First-principles data

formula, space group, case, functional, remark, result, experimental value
rutile HfO2, P42/mnm, -, HSE06@PBE, -, calculated minimum direct band gap 5.912 eV, "HfO2 (monoclinic, P21/c): smallest direct gap = 5.61 eV (powder, 300 K, diffuse reflectance)"
Cd2HgZn2SeS4, Cm, -, DFT-PBE, -, volume 24.4 Å³/atom, -
MnS, R-3m, -, DFT-r2SCAN, -, highest spin moment of any atom 4.166 Bohr magnetons, "MnS (α, Fm-3m): ordered moment = 5 μB (for Mn, 4.2 K)"
C49 HfSi2, Cmcm, -, PW91, doubtful: it includes the strain energy of another functional's geometry, heat of formation -0.55 eV atom⁻¹, -
Ag₂Li, P3̄m1, -, PET-OMAD-S (machine-learned potential), -, stiffness matrix element C44 23.13 GPa; ν (Hill average) 0.310; aggregate compressional wave velocity VP 3.748 km s⁻¹; polycrystalline shear wave velocity 1.965 km s⁻¹; Debye temperature from elastic constants 259.6 K, -
ordered K₀.₇₅Li₀.₂₅, Fm3̄m, -, DFT-PBEsol, -, density of states within about 0.4 eV of the Fermi energy 0.688 states/eV per atom; unscreened plasma energy averaged over polarisation directions 3.703 eV; orientation-averaged ρλ product 23.54 10⁻¹⁶ Ω m²; ΔE_mix vs. Im3̄m K and Im3̄m Li 97.64 meV per atom, -
ordered Zn₀.₅Cd₀.₅Te, P4̄m2, -, DFT (LDA), -, volume 30.0 Å³/atom, -
AlScCu₂O₄, P3̄m1, "F dopant on an O site (next to 1 Cu), substituted fraction x = 1/16", DFT-PBEsol, -, substitution energy E_sub 1.55 eV, -
MoSTe, R3m, -, DFT-HSE06, -, calculated minimum direct band gap 1.870 eV, -
Ga₆P₅As, P3m1, "Ge dopant on a P site (site 5 of 5), x_Ge = 5%", DFT-PBEsol, "doubtful: the moment doesn't fit the electron count, so bands are partly filled on this k-mesh", M_tot per cell 0.549 Bohr magnetons; highest spin moment of any atom 0.054 Bohr magnetons, -
Ga₃In₃P₅As, Cm, -, RPBE, -, calculated widest band gap in the vicinity of the Fermi level 0.607 eV; calculated energy gap between occupied and unoccupied states 0.607 eV, -
Ba3ZrTi2O9, Amm2, "P substituting for O (next to 2 Ti), 11.1% P", DFT-PBE, -, a 13.09 angstrom; length of lattice vector b 5.965 angstrom; c-axis length 6.038 angstrom; mean dopant–neighbour distance over the 2 closest atoms 2.573 angstrom; per-atom volume change ΔV/V0 10.93 %, -
ordered W₀.₅Mo₀.₅N (112̄0), P6₃/mmc, 7.2 Å slab, PW91, -, work function φ 4.24 eV, -
NiRu₂ (112̄0), P3̄m1, 3.9 Å slab, DFT-PBE, -, work function φ 4.30 eV, -
Zr₂TiHfO₈, P1̄, -, DFT-PBEsol, -, ε∞ (isotropic average) 5.662; static refractive index n(0) averaged over directions 2.379, -
α-AlF3, R-3c, "neutral Al vacancy, 32-atom cell", DFT (LDA), -, M_tot per cell 3 Bohr magnetons; highest spin moment of any atom 0.391 Bohr magnetons, -
L21 ZnCo₂Ge (110), -, 6.0 Å slab, DFT-PBEsol, -, density of states within about 0.2 eV of the Fermi energy 0.968 states/eV per atom, -
GaIn₅Sb₆, Cm, -, SevenNet-l3i5+D3(BJ) (machine-learned potential), -, heat of formation -0.04 eV atom⁻¹, -
AlYO₃, R3̄c, -, DFT-PBEsol, -, calculated bandgap energy 5.04 eV, -
CdCl2, R-3m, "sheet, 1 layer", r2SCAN+D3(BJ), doubtful, orientationally averaged effective hole mass (harmonic average) 1.109 m₀, -
Sc₂O₃ (112̄0), R3m, 5.1 Å slab, PW91, doubtful: it includes the strain energy of another functional's geometry, E_surf 1.02 J m⁻², -
ordered Sn₀.₂Ge₀.₈, I4̄m2, -, vdW-DF2, -, density of states within about 0.4 eV of the Fermi energy 0.163 states/eV per atom, -
SbSBr, Pnma, "Pb substituting for Sb, 25% Pb", PBE+D3(BJ), -, calculated widest band gap in the vicinity of the Fermi level 1.605 eV; calculated energy gap between occupied and unoccupied states 0.000 eV, undoped SbSBr (Pnma): band gap = 2.22 eV
ordered Sc₀.₅In₀.₅N (110), P4/mmm, 11.4 Å slab, HSEsol, -, calculated bandgap energy 0.87 eV, -